DFT results

Q: What does LDA give for PtAgCsF6 in P312?
A: The E_f is -1.83 eV/atom.

In experiments on CuC2N2S2 (P-1), the ordered moment is 0.3 μB (triclinic chain structure, for Cu, 1.4 K, powder neutron diffraction).
Task: estimate the r2SCAN+D4 result for CuC2N2S2 in P-1 (remark: not the ground state).
Answer: largest local magnetic moment (spin contribution) 0.536 Bohr magnetons

Task: estimate the HSE06 result for GaAl2P3 in R3.
Answer: theoretical minimum direct energy gap 2.706 eV

Task: estimate the PBEsol result for Ca2CN2I2 in C2/m.
Answer: θ_D from elastic constants 178.6 K

When unstrained HfSe2 (1T, P-3m1) is measured, the smallest direct gap is 2.02 eV (reflectivity).
Q: What does r2SCAN0 give for 1T-HfSe2 (-1.2% biaxial strain in the (0001) plane)?
A: The theoretical minimum direct energy gap is 3.108 eV.

Q: What does OFR2 give for PtLaGe2As in I4mm?
A: The volume per atom is 20.1 Å^3/atom.

Task: estimate the PET-OMat-S (machine-learned potential) result for Mo2Co3Ni in P-6m2.
Answer: volume per atom 12.5 Å^3/atom

Q: What does WC give for TaBiO4 in I4_1/a (remark: without LO-TO splitting)?
A: The maximum zone-center phonon frequency (no LO-TO splitting) is 794 1/cm.

Task: estimate the rVV10 result for ordered Zr0.5Ti0.5SeTe in P2/m.
Answer: unit-cell parameter a 6.507 Å, b 3.802 Å, lattice parameter c 6.601 Å, crystallographic density D_x 5.623 g/cc, average nearest-neighbor distance ⟨d_NN⟩ 2.702 Å and lattice parameter β (conventional cell) 93.01 degrees

Task: estimate the PBEsol result for HfAl2MgO6 in R3.
Answer: stiffness matrix element C33 272.5 GPa, stiffness matrix element C44 99.01 GPa, polycrystalline Poisson's ratio ν (Hill average) 0.268, polycrystalline longitudinal elastic wave velocity v_l 7.327 km s⁻¹, shear sound speed (polycrystalline) 4.124 km s⁻¹ and θ_D from elastic constants 640.0 K

Task: estimate the PET-OMat-S (machine-learned potential) result for Fe4Al3 in I4/mmm (+3% uniaxial strain along [001]).
Answer: lowest ω_opt(Γ) (< 0 if imaginary) 120.1 1/cm

Q: What does HISS give for NiLaO4 in P-1 (+1% uniaxial strain along [001])?
A: The largest local magnetic moment (spin contribution) is 0.912 Bohr magnetons.